Within r2SCAN, monoclinic K3Co(CN)6 is found to have a mean atomic volume of 17.9 Å^3/atom. Experimentally, it has a volume of 18.50 Å³/atom (diffraction).

Within r2SCAN, Ni9Ga2Te (space group P4/mmm) is found to have a mean atomic volume of 11.6 Å^3/atom.

Within r2SCAN+rVV10, CdMnAl4Se8 (space group P-4) is found to have a mean atomic volume of 25.1 Å^3/atom.

FeNiRh2 (space group #123) was studied in r2SCAN, where its mean atomic volume equals 12.8 Å^3/atom.

Within r2SCAN, V17Mn3Si12 (space group #38) is found to have a mean atomic volume of 12.7 Å^3/atom.

Within r2SCAN, FrLa2F7 (space group Cmmm) is found to have a mean atomic volume of 21.4 Å^3/atom.

Co2AsTe2 (space group #194) was studied in r2SCAN+rVV10, where its mean atomic volume equals 18.9 Å^3/atom.

Within r2SCAN, BaNi3P3 (space group #223) is found to have a mean atomic volume of 17.3 Å^3/atom.

Within r2SCAN, V4Pt5Au (space group P4/mmm) is found to have a mean atomic volume of 14.7 Å^3/atom.

Within r2SCAN+rVV10, Sr3SbSe4 (space group I4/mmm) is found to have a mean atomic volume of 29.5 Å^3/atom.

Within r2SCAN, Sr2Cu4InGe3 (space group #115) is found to have a mean atomic volume of 19.2 Å^3/atom.

Ag4SiSe4 (space group Cm) was studied in r2SCAN, where its mean atomic volume equals 22.8 Å^3/atom.

YSc2Zr2 (space group #127) was studied in r2SCAN, where its mean atomic volume equals 25.8 Å^3/atom.

cubic antiperovskite PdCu3N was studied in r2SCAN, where its mean atomic volume equals 11.4 Å^3/atom.

Na2TiSe3 (space group P21/m) was studied in r2SCAN, where its mean atomic volume equals 22.5 Å^3/atom.

PtCu4Zn5 (space group #123) was studied in r2SCAN, where its mean atomic volume equals 12.8 Å^3/atom.